Computed values

With r²SCAN+rVV10, we obtain for Bi (#191) a volume of 33 Å³/atom. When Bi (R-3m) is measured, the volume is 35.39 Å³/atom (diffraction).
With r²SCAN+U, we obtain for CoO₂ (#122) a volume of 19 Å³/atom. Experimentally, CoO2 (Cm) has a volume of 10.12 Å³/atom (diffraction).
Calculations on MnO₄Sb (#109) with DFT (LDA) yield a volume of 10 Å³/atom.
With DFT-r2SCAN, we obtain for Br₄K₂Pt (#123) a volume of 34 Å³/atom.
Calculations on VGeAs (P21/m) (no spin) with DFT-r2SCAN yield a volume of 16 Å³/atom.
Calculations on HfLuO₄Rb (#160) with HSEsol yield a volume of 14 Å³/atom.
With DFT-PBE, we obtain for CeMgPt (#189) a volume of 22 Å³/atom. Experiment gives CeMgPt (P-62m) a volume of 22.70 Å³/atom (diffraction).
With r²SCAN+rVV10, we obtain for Br₂I₂Th (#100) a volume of 36 Å³/atom.